DFT (r2SCAN) gives the (311) surface of Suzuki-type Li6MgBr8 (Fm-3m) a surface energy of 0.27 J/m².
DFT (r2SCAN) gives PaTaO5 (C2/c) a shear modulus of 92 GPa and a Young's modulus of 241 GPa.
G0W0 from r2SCAN gives Cd2Sb2AsCl (C2/c) an electrons' onset of fast impact ionisation by G0W0 of 4.84 eV, a computed band gap by G0W0, as the ionisation rates use it of 1.18 eV, a holes' onset of fast impact ionisation by G0W0 of 4.2 eV and a lifetime of electrons 15 eV above the conduction bottom by G0W0 of 0.53 fs.
r2SCAN+U gives Ca2FePdO6 (P2_1/c) a formation energy of -1.96 eV per atom.
r2SCAN+U gives alpha-FeSO4 (Cmcm) a bulk modulus of 73 GPa.
a learned potential, harmonic, on a structure that the potential relaxed and DFT didn't predicts that zincblende MgS has a lowest optical phonon at Γ (negative if imaginary) by a learned potential of 343 cm⁻¹, a highest phonon at Γ without the LO shift by a learned potential of 343 cm⁻¹, a lowest phonon among the waves that double the cell (negative if imaginary) by a learned potential of 88 cm⁻¹, a most imaginary phonon (negative, or 0 if there is none) by a learned potential of 0 cm⁻¹, a top of the phonon spectrum by a learned potential of 450 cm⁻¹ and a mean phonon frequency by a learned potential of 255 cm⁻¹. Experiment gives MgS (Fm-3m) a highest zone-centre phonon of 240 cm⁻¹ (infrared spectroscopy).
hybrid DFT (HSE06) gives zircon-type HfSiO4 a computed least direct gap of 7.68 eV.
DFT (r2SCAN) gives Cu2BeSnTe4 (I-4) (temperature: 600, carriers: holes, doping: 19) a mobility of holes at 600 K by AMSET along the second-best axis of 123 cm²/(V s), a share of polar phonons in the pure crystal's scattering of holes at 600 K of 86 %, a rate at which polar phonons scatter holes in the pure crystal at 600 K of 23.4 per ps, a mobility with 10¹⁹ holes per cm³ at 600 K by AMSET of 98 cm²/(V s), a conductivity with 10¹⁹ holes per cm³ at 600 K by AMSET of 367 S/cm and a peak power factor with holes at 600 K by AMSET along the best axis of 36.9 μW/(cm K²).
DFT (r2SCAN) gives rhombohedral Ca3SiO5 (R3m) a formation energy of -3.25 eV per atom. Experimentally, it has a formation enthalpy of -700.6 kcal/mol (hatrurite).
DFT (r2SCAN) predicts that Mn2Pd4InSb (0001) (R-3m) has a work function of 4.83 eV.
DFT (r2SCAN) gives V6NiGe (Pm-3) a shear modulus of 97 GPa and a Young's modulus of 251 GPa.
hybrid DFT (HSE06) gives beta-Mg3As2 (temperature: 300) a lattice thermal conductivity in its best direction at 300 K by the Boltzmann equation in HSE06 of 2.10 W/(m K), a mean lattice thermal conductivity with one isotope of each element at 300 K by the Boltzmann equation in HSE06 of 1.94 W/(m K), a share of the heat-carrying phonons' scattering that is by four-phonon collisions at 300 K by the Boltzmann equation in HSE06 of 14.3 %, a free path beyond which half of the heat is carried at 300 K by the Boltzmann equation in HSE06 of 8.1 nm, a lattice thermal conductivity along a at 300 K by the Boltzmann equation in HSE06 of 1.83 W/(m K) and a lattice thermal conductivity along b at 300 K by the Boltzmann equation in HSE06 of 1.83 W/(m K).
DFT (r2SCAN) gives HoCuGe (P6_3mc) a density of 9.05 g/cm³, an energy above competing phases of -60 meV/atom and a states at Fermi level of 0.13 per eV per atom.
r2SCAN+rVV10 gives TiTa6Mo5 (P4/mmm) a net magnetic moment of 0.00 μB per atom.
DFT (r2SCAN) predicts that Sc2TaB6 (P6/mmm) has a formation energy of -0.93 eV per atom.
Boltzmann equation in r2SCAN predicts that Bi2Si3O9 (P6_3/m) has a share of the lattice thermal conductivity that is tunnelling between modes at 300 K by the Boltzmann equation in r2SCAN of 10.88 %, a ratio of the best direction's lattice thermal conductivity to the worst's at 300 K by the Boltzmann equation in r2SCAN of 1.12, a lattice thermal conductivity in its worst direction at 300 K by the Boltzmann equation in r2SCAN of 2.49 W/(m K), a mean width of the phonons, as a share of their frequency, in r2SCAN at 300 K of 2.2 % and a mean lattice thermal conductivity at 300 K by the Boltzmann equation in r2SCAN of 2.69 W/(m K).
hybrid DFT (HSE06) gives chalcopyrite CdGeAs2 a net magnetic moment of 0.00 μB per atom.
DFT (r2SCAN) gives Y5AuTe4 (I4/m) a free path beyond which half of the heat is carried at 300 K by the Boltzmann equation in r2SCAN of 25.7 nm, a share of the heat-carrying phonons' scattering that is by four-phonon collisions at 300 K by the Boltzmann equation in r2SCAN of 11.1 % and a rise in the lattice thermal conductivity in r2SCAN at 300 K with one isotope of each element of 1.55 %.
Ziman's formula (on r2SCAN's electron-phonon coupling, with PBEsol's spin-orbit correction) predicts that HfZr4N5 (I4/m) has a rise of the phonon-limited resistivity with temperature at 300 K of 0.419 % per K.
r2SCAN, for the best-conducting or the mean polarisation predicts that Mg5Ag2 (Ibam) has an energy of the lowest plasmon for the best-conducting or the mean polarisation of 9.54 eV.
DFT (r2SCAN) gives Rh2CoAl (Fm-3m) a largest atomic moment of 2.20 μB, a magnetisation of 0.67 T, a size of the spin polarisation at Fermi level of 87 % and a lead of parallel spins over the best other order of 71 meV per magnetic atom.
DFT (r2SCAN) gives Pt2CdZn (P4/mmm) a product of λ and the phonons' mean square energy in r2SCAN of 27 meV² and a logarithmic mean energy of the phonons that couple in r2SCAN of 11.1 meV.
hybrid DFT (HSE06) predicts that Sn3O4 (P21/c) has a computed least direct gap of 2.82 eV, a density of 5.91 g/cm³ and an energy above competing phases of 14 meV/atom.
linear response in r2SCAN gives Sc2RhAl (P4/mmm) an electron-phonon coupling λ of 0.59.
Boltzmann equation in r2SCAN predicts that MgNb2O6 (Pbcn) has a share of the lattice thermal conductivity that is tunnelling between modes at 300 K by the Boltzmann equation in r2SCAN of 10.22 %, a ratio of the lattice thermal conductivity in r2SCAN at 300 K in the best direction to that in the worst of 1.65, a lattice thermal conductivity in r2SCAN at 300 K in the worst direction of 4.95 W/(m K), a mean width of the phonons, as a share of their frequency, in r2SCAN at 300 K of 1.7 % and a mean lattice thermal conductivity at 300 K by the Boltzmann equation in r2SCAN of 6.12 W/(m K).
an optimally tuned hybrid with spin-orbit coupling predicts that MgZnTeS (R3m) has a computed band gap of 2.74 eV.
r2SCAN+rVV10, with independent particles predicts that BaAuSn (Imm2) has a film's extinction coefficient k at 248 nm of 1.95 and a film's refractive index n at 248 nm of 1.36.
Meep, on r2SCAN with the gap of HSE06 predicts that Pr2W3O12 (C2/c) has a wire-grid extinction ratio at 193 nm of 21.3 dB and a wire-grid transmittance at 193 nm of 24 %.
DFT (r2SCAN) gives SrSn3S4 (Pm) a density of 4.65 g/cm³, an energy above competing phases of 36 meV/atom and a cohesive energy of 3.87 eV/atom.
r2SCAN+rVV10 gives the (11-2) surface of α-CaAlF5 (C2/c) an ionization potential of 8.84 eV.
r2SCAN+rVV10 gives the (201) surface of KSc5Se8 (C2/m) a surface energy of 0.52 J/m².
r2SCAN+DMFT at 600 K with a fixed double counting, paramagnetic, from the conductivity under 0.5 eV gives MgFe6Ge6 (P6/mmm) a plasma energy of the conductivity under 0.5 eV by DMFT of 3.91 eV.